First-principles data

Calculations on AgPb2Br5 [C2/c, monoclinic] with r²SCAN yield a lattice constant a of 16.70 Å, a lattice constant b of 7.164 Å, a lattice constant c of 8.015 Å, a density of 6.420 g/cm³, a mean distance to the nearest neighbour of 2.901 Å and a β of the conventional cell of 95.84 °. As measured, it has a = 16.697, b = 7.053, c = 7.982 Å (crystal structure determination, on the paper's own axes). With LDA, we obtain for CaInSn4 [C2/m, monoclinic] (remark: doubtful: it relaxed to a cell whose proportions differ from the given one's by over 8%) a density of states within about 0.4 eV of the Fermi level of 0.439 states/eV per atom. Calculations on ordered Ba0.75Ca0.25Se [Cmmm, orthorhombic] with PET-OMAD-S (machine-learned potential) yield an energy of formation of -2.0 eV/atom. Calculations on Co5Al4Ge [P4/mmm, tetragonal] (+0.5% [001] uniaxial strain) with PBEsol yield a lowest optical phonon at the zone centre (negative if imaginary) of 90.45 cm⁻¹. Calculations on Sr3ZnGa3Si2 [P-62m, hexagonal] with HSE06 (remark: doubtful: it includes the strain energy of another functional's geometry) yield an energy of formation of -0.3 eV/atom. With HSE06, we obtain for In3BAsSb3 [R3m] a density of states within about 0.2 eV of the Fermi level of 0.044 states/eV per atom. Calculations on Mg2LaYZn4In2 [C222] with PET-OMat-S (machine-learned potential) yield a volume of 22 Å³/atom. Calculations on rutile SnO2 with HSE06 yield a calculated band gap of 2.9 eV. As measured, SnO2 (P42/mnm) has a band gap of 3.6 eV (tetragonal). Calculations on Be2Cd3SeS4 [Cm, monoclinic] with PET-MAD-S 1.6 (machine-learned potential) (remark: without LO-TO splitting) yield a top optical phonon of 560 cm-1. With r²SCAN, we obtain for B3Sb2P [Cmc2_1, orthorhombic] an energy of formation of 0.1 eV/atom. With r²SCAN, we obtain for AuCuCl6 [R-3, rhombohedral] a lowest optical phonon at the zone centre (negative if imaginary) of 89.09 cm⁻¹. Calculations on HfSn4S6Se4 [P3m1, trigonal] with PET-OMat-S+D3(BJ) (machine-learned potential) yield a bulk modulus of 38 GPa.